DFT results

- tetragonal NaEuCu2F8 in I422, #97: DFT (r2SCAN) volume 13 Å³ per atom
- orthorhombic SrZnSb2 in Pnma, #62: r²SCAN+rVV10 volume 28 Å³ per atom [measured: volume 28.08 Å³/atom (diffraction)]
- B1 NaCl: DD-r²SCANH energy by which the lowest direct gap exceeds the band gap with the DD-r2SCANH functional 0.00 eV
- Fe3Cr7O16 in P1: r²SCAN+U volume 10 Å³ per atom
- tetragonal Tb3Mg11Ru2 in P4/mmm, #123: DFT (r2SCAN) crystal density 4.52 g/cc, energy relative to competing phases 116 meV/atom, DOS(E_F) 0.55 per eV per atom
- rhombohedral Y3BiTe3 in R3m, #160: DFT (PBE) total magnetic moment per atom 0.0 μ_B/atom
- HfPtCu in Cmcm: DFT (r2SCAN) volume 16 Å³ per atom
- triclinic Nb3I7 in P-1, #2: r²SCAN+D4 total magnetic moment per atom 0.0 μ_B/atom